* tetragonal ordered Sc0.5Al0.5N (space group No. 123): DFT (LDA) hole mass (harmonic mean over directions) 0.287 m_e
* rhombohedral Cd2Zn3S4Se (space group No. 160), at 1 gigapascals: DFT-PBEsol hole mass (harmonic mean over directions) 0.303 m_e
* tetragonal Ti3Cu2Al2 (space group No. 107), biaxially strained by -3% in the (001) plane: MACE-MPA-0 (machine-learned potential) energy relative to the unstrained cell 11.80 meV/atom, mean in-plane stress, positive in tension -4.104 GPa
* orthorhombic SnPN3 (space group No. 38): PBE0@PBE calculated band gap 3.4 eV
* W4As3Te2Cl3 (space group Pm): PET-MAD-S 1.6 (machine-learned potential) (remark: doubtful: it includes the strain energy of another functional's geometry) energy of formation -0.1 eV per atom
* zinc-blende gallium antimonide: PBE+D3(BJ) Vickers hardness (empirical estimate) 4.575 GPa, longitudinal speed of sound in a polycrystal 4.063 km/s, transverse speed of sound in a polycrystal 2.342 km/s, elastic Debye temperature 252.6 K [experiment: Knoop hardness = 4.48 GPa (sphalerite, varies by 0.27 GPa with indenter orientation), longitudinal speed of sound = 4.26 km/s (298 K), transverse speed of sound = 2.52 km/s, Debye temperature = 266 K (zincblende, 300 K)]
* antiperovskite Mn3GaC, spin-unpolarized: PW91 density of states within about 0.4 eV of the Fermi level 1.591 states/eV per atom, energy relative to the ferromagnetic start 213.1 meV per Mn atom
* Pt3SeS5, two-dimensional structure: DFT-PBEsol (remark: doubtful) ionization potential 6.3 eV
* monoclinic SnSi5Ge6 (space group No. 5): GFN1-xTB (tight binding) (remark: without LO-TO splitting) top optical phonon 343 cm⁻¹
* orthorhombic CsPbCl2I (space group No. 47): DFT (LDA) (remark: doubtful: it includes the strain energy of another functional's geometry) energy of formation -1.5 eV per atom
* C15 TaV2: vdW-DF2 density of states within about 0.2 eV of the Fermi level 1.234 states/eV per atom
* LuScAl2O6 (space group Imm2), on the lattice of LaScAl2O6: DFT-HSE06 calculated band gap 5.4 eV
* tetragonal iron trigallide (FeGa3) (space group No. 136): DFT-r2SCAN lattice constant a 6.186 Å, lattice constant c 6.489 Å, density 7.090 g/cm³, mean distance to the nearest neighbour 2.352 Å, shortest distance from Fe to its first shell of neighbours 2.333 Å, longest distance from Fe to its first shell of neighbours 2.747 Å [experiment: a = 6.265, c = 6.557 Å (powder X-ray diffraction with Si internal standard)]
* CoNiAl2 (space group P4/mmm), -2.4% biaxial strain in the (110) plane: DFT-PBEsol net moment 0.0 μB per atom
* 3R-MoSSe, biaxially strained by +2% in the (0001) plane: PBE+D3(BJ) calculated band gap 0.6 eV [experiment: MoSSe (P3m1): band gap = 1.96 eV (film, 1 layer, 13 K, scanning tunnelling spectroscopy)]
* rhombohedral TiMn3O6 (space group No. 146): MACE-MPA-0 (machine-learned potential) bulk modulus 162 GPa